DFT results

crystal	symmetry	system	functional	remark	result	lab value
scandium gallium aluminum nitride (ScGaAl₂N₄)	Cmmm, no. 65	at 12 GPa	PET-OMat-S (machine-learned potential)	-	mean phonon thermal conductivity κ_ph at a temperature of 300 K 18.49 W/mK; isotopically pure lattice thermal conductivity κ_pure at 300 K, averaged over x, y and z 18.63 W/mK	-
Cd₂RuZn₃ intermetallic	R3̄m, no. 166	-	GGA-PBEsol	-	N(E) within ~0.4 eV of E_F 0.389 states/eV per atom; highest Γ-point phonon frequency of the simulation cell 302.8 cm-1	-
HfIr2Cu	P4/mmm	-	TPSS	-	N(E) within ~0.2 eV of E_F 0.815 states/eV per atom; mean magnitude of the group velocity on the Fermi surface 3.070 10⁵ m/s	-
SrMg₂Pb₂ intermetallic	I4/mmm, no. 139	-	r2SCAN meta-GGA	without LO-TO splitting	highest optical phonon frequency at Γ 283 cm-1	-
indium tungsten oxide (In₆WO₁₂)	R3̄, no. 148	-	PET-OMAD-S+D3(BJ) (machine-learned potential)	-	volume 12.2 Å³/atom	volume 12.19 Å³/atom (diffraction)
CsPbSb	P63mc	-	GGA-PBEsol	-	single-crystal elastic constant C13 12.67 GPa; single-crystal elastic constant C33 30.58 GPa; single-crystal elastic constant C44 12.65 GPa; Poisson's ratio (Hill) 0.273; polycrystalline longitudinal elastic wave velocity v_l 2.364 km s⁻¹; v_t (polycrystal) 1.321 km s⁻¹	-
silver tetraiodocadmate	I4̄2m, no. 121	+1.2% (100) biaxial strain	GFN1-xTB (tight binding)	-	volume 38.3 Å³/atom	-
Ta₃Ti₂W intermetallic	Cmmm, no. 65	-	PET-MAD-S 1.6 (machine-learned potential)	-	Hill shear modulus 26.29 GPa; Young's modulus (Voigt–Reuss–Hill average) 74.05 GPa; Poisson's ratio (Hill) 0.408; polycrystalline longitudinal elastic wave velocity v_l 3.598 km s⁻¹; v_t (polycrystal) 1.417 km s⁻¹; Debye temperature (elastic) 184.6 K	-
strontium ruthenium hydride (Sr₂RuH₆)	Fm3̄m, no. 225	+1% (001) biaxial strain	PBEsol+DMFT	-	maximum PM-phase persistent d-shell moment 0.000 μB; largest instantaneous d-shell magnetic moment 1.188 μB	-
Ti3Se5Te	P3m1	-	BEEF-vdW	-	ΔE_f -1.03 eV atom⁻¹	-
magnesium tin selenide (Mg₄SnSe₅)	Immm, no. 71	-	MS1	-	ΔE_f -1.08 eV atom⁻¹	-
AlB₂N₃	Imm2, no. 44	-	HSE06+BSE	-	RI at 589 nm (incl. excitons) 2.197	-